DFT results

GeSb2STe3, sheet | LDA (remark: doubtful) | IP: 4.60 eV
ordered Si0.5Sn0.5 in P3m1, no. 156 | PBEsol | volume per atom: 26.9 A^3/atom
Ag2BiAsO6 in R3, no. 146, on the lattice of Ag2BiSbO6 | PBE+D3 (remark: doubtful) | density of states within about 0.2 eV of the Fermi energy: 0.225 states/eV per atom
Ni3Al (trinickel aluminide) in Fm-3m, no. 225, at 6 GPa | PBEsol | calculated energy gap: 0.00 eV; vs experiment: Ni3Al (phase not stated) at ambient pressure: band gap 0 eV (metallic, no gap)
wurtzite ZnO in P63mc | PBEsol | calculated energy gap: 0.64 eV; vs experiment: band gap 3.3 eV (298 K)
MgTl2CrF7 in Ima2, no. 46 | PBE+U | largest on-site spin moment: 2.910 Bohr magnetons
Ta2Ag in I4/mcm, no. 140 | PBE | calculated energy gap: 0.00 eV
ordered PdGe0.5Si0.5 in Cm, no. 8 | LDA | formation enthalpy: -0.57 eV/atom
SiO2 in C2/c, -1.6% biaxial strain in the (010) plane | HSE06 | calculated energy gap: 7.44 eV; vs experiment: unstrained SiO2 (quartz, P3121): band gap 9.0 eV (approximate)
WReO6, sheet, +0.5% biaxial strain in its plane | PBEsol (remark: doubtful) | work function Φ: 6.70 eV
epsilon-InSe in P-6m2, +1% biaxial strain in the (0001) plane | B3PW91 | calculated energy gap: 1.15 eV; vs experiment: unstrained InSe (P-6m2): band gap 1.31 eV (4 K, near-band-edge photoluminescence peak)
CoNbAl6 in C2/m, no. 12 | LDA | formation enthalpy: -0.27 eV/atom
SrV2Al2O7 in P1, no. 1 | PBE+U | formation enthalpy: -2.88 eV/atom
Ca2Pd2Ge in Fdd2 | TPSS | density of states within about 0.2 eV of the Fermi energy: 0.310 states/eV per atom
Ag5CuSn2 in Pmm2, no. 25, -1% uniaxial strain along [010] | r2SCAN | calculated energy gap: 0.00 eV
HgIn in R-3m | PET-OMAD-S (machine-learned potential) | volume per atom: 24.5 A^3/atom; vs experiment: volume 24.34 Å³/atom (diffraction)